Simulation summary

Q: What does DFT (r2SCAN) give for C2NbTi (space group R-3m, rhombohedral)?
A: The density ρ is 6.39 g/cc, the energy above the convex hull of competing phases is 0 meV/atom, the atomization energy per atom is 7.43 eV/atom and the density of states at the Fermi level is 0.30 per eV per atom.

Q: What does DFT (r2SCAN) give for O4ThTi (space group I41/a, tetragonal)?
A: The computed bandgap energy is 4.19 eV.

Task: estimate the r2SCAN+rVV10 result for La4C2Cl5 (space group P2/m).
Answer: average volume per atom 25.2 Å^3/atom

Q: What does DFT (r2SCAN) give for Pt3Tc (space group Pm-3m, cubic)?
A: The incompressibility is 255 GPa.

Task: estimate the DFT (r2SCAN) result for Ba3Cr2S6 (space group R-3m, rhombohedral).
Answer: average volume per atom 25.6 Å^3/atom

Task: estimate the DFT (r2SCAN) result for CeGeKSe4 (space group P21, monoclinic).
Answer: average volume per atom 30.2 Å^3/atom

Task: estimate the DFT-PBE result for H4Na2Zn (space group I-42d, tetragonal).
Answer: computed min. direct gap 3.45 eV

Q: What does r2SCAN+rVV10 give for Cs2InGaBr6 (space group Fm-3m)?
A: The density ρ is 4.45 g/cc and the atomization energy per atom is 3.00 eV/atom.

Q: What does r2SCAN+rVV10 give for Cl2FSnTl (space group Imm2, orthorhombic)?
A: The density ρ is 5.43 g/cc, the energy above the convex hull of competing phases is 24 meV/atom and the atomization energy per atom is 3.44 eV/atom.

Task: estimate the r2SCAN+U result for Co3Cu3O8 (space group P-4m2, tetragonal).
Answer: ΔEf -1.00 eV/atom

Task: estimate the DFT (r2SCAN) result for MgScAlO4 (space group R3m).
Answer: average volume per atom 10.8 Å^3/atom

Q: What does DFT (r2SCAN) give for PuCrH9 (space group P-6m2)?
A: The energetic preference for ferromagnetism over the lowest-lying alternative ordering is -31.2 meV per magnetic atom.

Task: estimate the DFT (r2SCAN) result for Cu6Lu4S9 (space group P-1, triclinic).
Answer: total magnetic moment per atom 0.00 μB/atom

Task: estimate the DFT-PBE result for ClMnS2Sb (space group Pnma, orthorhombic).
Answer: ΔEf -0.59 eV/atom

Task: estimate the DFT (r2SCAN) result for ClHfS (space group Pmmn, orthorhombic).
Answer: average volume per atom 22.6 Å^3/atom

Q: What does DFT (r2SCAN) give for AgCr2Fe3S8 (space group Imm2, orthorhombic)?
A: The ΔEf is -0.64 eV/atom.

Q: What does r2SCAN+rVV10 give for CaSb2Zn2 (space group P-3m1, trigonal)?
A: The density ρ is 5.48 g/cc, the energy above the convex hull of competing phases is -40 meV/atom and the atomization energy per atom is 2.79 eV/atom.

Task: estimate the DFT (r2SCAN) result for MgMnFeOsO6 (space group R3).
Answer: density ρ 6.61 g/cc, energy above the convex hull of competing phases 84 meV/atom and atomization energy per atom 5.28 eV/atom

Task: estimate the DFT (r2SCAN) result for K2Pd3S4 (space group Fddd, orthorhombic).
Answer: total magnetic moment per atom 0.00 μB/atom

Task: estimate the r2SCAN+U result for F6KTi2 (space group Fm-3m, cubic).
Answer: average volume per atom 15.2 Å^3/atom

Q: What does DD-r2SCANH give for BLiO2 (space group P21, monoclinic)?
A: The computed bandgap energy is 9.70 eV.
Experimentally, BLiO2 (P21/c) has an optical gap of 7.56 eV (vacuum-UV transmission cutoff).

Q: What does DFT-PBE give for ordered Hf0.75Zr0.25N (space group Pm-3m, cubic)?
A: The average volume per atom is 11.8 Å^3/atom.

Q: What does r2SCAN+rVV10 give for K2PdSb2 (space group Cmcm, orthorhombic)?
A: The density ρ is 4.67 g/cc, the energy above the convex hull of competing phases is 125 meV/atom, the atomization energy per atom is 2.82 eV/atom and the density of states at the Fermi level is 0.40 per eV per atom.

Q: What does GW (G0W0 from HSE06) give for HP2Rb3Zn (space group Cm, monoclinic) (start: HSE06)?
A: The computed bandgap energy is 2.44 eV.

Task: estimate the DFT (r2SCAN) result for MgZr (space group P4/nmm, tetragonal).
Answer: average volume per atom 23.0 Å^3/atom

Task: estimate the DFT (r2SCAN) result for OsSbTa (space group F-43m, cubic).
Answer: incompressibility 205 GPa

Q: What does r2SCANh give for AlBaHSi (space group P3m1, trigonal)?
A: The total magnetic moment per atom is 0.00 μB/atom.

Task: estimate the PBEsol+DMFT at 1200 K result for BeCl4Mn (space group I-4, tetragonal) (double counting: following, kelvin: 1200).
Answer: magnetic-ion contribution to the states at the poorer edge of the DMFT gap (0 if there is no gap or a wide band sets it) 38 %

Task: estimate the DFT (r2SCAN) result for Al3BO6 (space group P-1).
Answer: incompressibility 220 GPa

Task: estimate the r2SCAN+D4 result for AgPaSe3 (space group Cmcm, orthorhombic).
Answer: density ρ 7.97 g/cc and energy above the convex hull of competing phases -18 meV/atom

Task: estimate the HSEsol result for CuSeTl (space group P4/nmm, tetragonal).
Answer: computed min. direct gap 1.42 eV, computed band gap with SOC 0.40 eV, density ρ 8.53 g/cc and energy above the convex hull of competing phases -1 meV/atom
Measurements on CuSeTl (P4/nmm) find a band gap of 0.56 eV (polycrystal, doped, Arrhenius fit of Hall carrier density).

Task: estimate the r2SCAN+U result for As3Fe2Li3O8 (space group Pm, monoclinic).
Answer: density ρ 4.34 g/cc